According to DFT (r2SCAN), Cu4Pt (I4/m) has a V/N of 12.3 Å³/atom.
At the hybrid DFT (HSE06) level, GaPO4 (I-4) shows a calculated minimum vertical band gap of 7.011 eV. Experiment gives GaPO4 (P3121) a band gap of 7.1 eV.
At the DFT (r2SCAN) level, AlZnBSe4 (I-4) (at the lattice parameters of ZnAlBS4) shows a calculated band gap of 2.87 eV.
At the HISS level, B11 CuTi (sheared by +3% between the [100] and [001] axes) (remark: without LO-TO splitting) shows an ω_max(Γ) of 333 cm⁻¹.